DFT results

crystal; space group; case; lab value; functional; remark; calculated band-gap energy [eV]
Cd1 Sb1 Tl1; Pnma, orthorhombic; -; -; PBEsol; doubtful: it relaxed to a cell whose proportions differ from the given one's by over 8%; 0.00
MgSnN2 (magnesium tin nitride); I-42d, tetragonal; (110) facet, 5.1 Å thick film; bulk MgSnN2 (alloy, Fm-3m): band gap = 2.3 eV; HSE06; -; 1.55
TaPt2S3Se3; Cm; -; -; HISS; -; 0.00
Cu1 Pt7 Zn1; P312, trigonal; -; -; HSE06; -; 0.00